[r2SCAN+D3(BJ)-ATM] KNbO3 (C2/m): volume = 15.7 Å³ per atom; vs measured: KNbO3 (P4mm): volume = 12.98 Å³/atom (diffraction)
[DFT (PBE)] Hf2ZrNiSi4 (Pm): volume = 16.6 Å³ per atom
[GFN1-xTB (tight binding)] Al3P2As (Imm2): volume = 21.4 Å³ per atom
[rigid-ion Morse (force field)] Al2O3 (R-3): volume = 8.6 Å³ per atom; vs measured: Al2O3 (R-3c): volume = 8.48 Å³/atom (diffraction)
[DFT-LDA] Mo2S3Se (P3m1), +0.5% uniaxial strain along [11-20]: volume = 17.6 Å³ per atom
[rev-vdW-DF2] MoReTe4 (P-6m2): volume = 25.5 Å³ per atom
[DFT (PBE)] Sc3Ga2N5 (I4/mmm), -2.4% biaxial strain in the (001) plane: volume = 10.6 Å³ per atom
[SevenNet-0 (machine-learned potential)] TiVP2 (Imm2): volume = 14.4 Å³ per atom
[DFT (PBEsol)] GeBiInTe4 (I-4m2): volume = 30.7 Å³ per atom
[PET-OMAD-S (machine-learned potential)] Ti4Si3Ge (P2/m), +1% biaxial strain in the (100) plane: volume = 14.5 Å³ per atom
[vdW-DF-C09] marcasite-type RuSb2: volume = 21.6 Å³ per atom; vs measured: volume = 21.05 Å³/atom (diffraction)
[DFT (PBEsol)] Sr2TiNbO6 (P4/mmm): volume = 12.4 Å³ per atom
[DFT (PBEsol)] MgCu6Zn (P4/mmm), +0.8% biaxial strain in the (110) plane: volume = 12.4 Å³ per atom
[PET-OMat-S (machine-learned potential)] BeFeNi2 (P4/mmm), +0.75% biaxial strain in the (001) plane: volume = 10.1 Å³ per atom
[DFT-LDA] Sc3In2N5 (I4/mmm): volume = 11.5 Å³ per atom
[AM05] ZnSiPBi (R3m), at 1 GPa: volume = 24.1 Å³ per atom
[DFT (PBE)] Sn7Ge (P-43m): volume = 34.8 Å³ per atom
[DFT (PBEsol)] A15 Zr3Sn: volume = 21.6 Å³ per atom; vs measured: volume = 22.31 Å³/atom (diffraction)
[MACE-MPA-0 (machine-learned potential)] Na2ZnO2 (P21/c): volume = 13.7 Å³ per atom
[DFT (PBE)] Y2GaSn2Sb (Amm2): volume = 26.0 Å³ per atom
[vdW-DF-cx] BaSrHf2O6 (P4/mmm): volume = 14.2 Å³ per atom
[DFT (PBEsol)] BaPO3 (P2_1/c), -1.5% uniaxial strain along [100]: volume = 17.4 Å³ per atom
[MACE-MPA-0 (machine-learned potential)] CsGaOSe (Pmm2), at 1 GPa: volume = 25.6 Å³ per atom
[r2SCAN meta-GGA] InPO4 (Cmmm): volume = 10.0 Å³ per atom; vs measured: InPO4 (Cmcm): volume = 11.75 Å³/atom (diffraction)